Calculations on orthorhombic In2NbRh4V3 (space group Amm2) with OFR2 (remark: doubtful: the average over energy may be far from the value at the Fermi level itself, and can even change the other way) yield a near-Fermi-level density of states (DOS, window half-width ≈ 0.4 eV) of 0.803 states/eV per atom.
Calculations on a vanadium-for-Ti substitution in tetragonal CuNb2Ti (space group P4mm) (1 in 8) with r2SCAN yield an a-axis length of 3.283 Å, a c lattice constant of 5.966 Å, an average distance from the dopant site to its 14 nearest neighbors of 2.912 Å and a change in cell volume per atom of -0.620 %.
With HSE06, we obtain for Ba2MgAu6Si (space group R-3m) a calculated energy gap of 0.00 eV.
Calculations on CaMnF6 (space group C2/m) with PBEsol (remark: doubtful) yield an electron band mass of 4.92 m_e.
Calculations on a neutral Y-on-Sc antisite defect (Y_Sc) (next to 12 Sc) in tetragonal Sc4Y (space group I4/mmm) (25-atom cell) with HISS yield a near-Fermi-level density of states (DOS, window half-width ≈ 0.4 eV) of 1.367 states/eV per atom.
Calculations on a neutral interstitial Xe atom (Xe_i) in tetragonal Ge3PdSr (space group I4mm) (25-atom cell) with LDA yield a near-Fermi-level density of states (DOS, window half-width ≈ 0.4 eV) of 0.318 states/eV per atom.
As measured, CrN3U2 (Immm) has a = 3.308 Å (X-ray powder diffraction, on the paper's own axes). With PBEsol, we obtain for orthorhombic CrN3U2 (space group Immm) an a-axis length of 3.242 Å, a unit cell dimension b of 3.678 Å and a c lattice constant of 12.14 Å.
Calculations on Li substituting for Al (next to 6 Al and 8 Ru) in Ru2Al3 (space group I4/mmm) (1 in 15) with HSE06 yield a near-Fermi-level density of states (DOS, window half-width ≈ 0.4 eV) of 0.228 states/eV per atom.